Computed values

## Ti6PdAg (Pm-3)
PBEsol results
mean atomic volume: 15.9 Å³/atom

## Pt-Pd-Ag-Zn compound PtPdAgZn (No. 47)
PBEsol results
mean atomic volume: 14.8 Å³/atom

## LaLuH$_4$ (lanthanum lutetium hydride) (No. 123), 1/1 SL
LAK results
mean atomic volume: 13.0 Å³/atom

## Rb$_2$SrCd$_2$S$_4$ (rubidium strontium cadmium sulfide) (No. 12), +2% isotropic strain within the (001) plane
PET-OMAD-S (machine-learned potential) results
mean atomic volume: 28.7 Å³/atom

## In$_4$Ga$_3$P$_3$As$_4$ (No. 160)
HSE06 results
mean atomic volume: 24.9 Å³/atom

## AgHg$_2$AlSe$_3$S (No. 8)
r²SCAN+rVV10 results
mean atomic volume: 25.6 Å³/atom

## SrClBr (R-3m)
PBEsol results
mean atomic volume: 30.0 Å³/atom

## Mg-Au-Cu compound Mg$_4$AuCu (No. 97)
PET-MAD-S 1.6 (machine-learned potential) results
mean atomic volume: 19.0 Å³/atom

## β-Bi$_2$Ti$_4$O$_{11}$, -1% uniaxial strain parallel to [010]
PET-OMAD-S (machine-learned potential) results
mean atomic volume: 12.1 Å³/atom
experimental value: unstrained Bi2Ti4O11 (C2/m): volume 12.24 Å³/atom (diffraction)

## B2 MnPd (Pm-3m)
r²SCAN results
remark: not the ground state
mean atomic volume: 15.1 Å³/atom
experimental value: volume 15.63 Å³/atom (diffraction)

## SeO2 (P212121)
PBEsol results
mean atomic volume: 14.8 Å³/atom
experimental value: SeO2 (P42/mbc): volume 14.75 Å³/atom (286 K, diffraction)

## Zn5Cu4 (I4/mmm), at 8 GPa
SevenNet-l3i5 (machine-learned potential) results
remark: doubtful: it relaxed to a cell whose proportions differ from the given one's by over 8%
mean atomic volume: 12.4 Å³/atom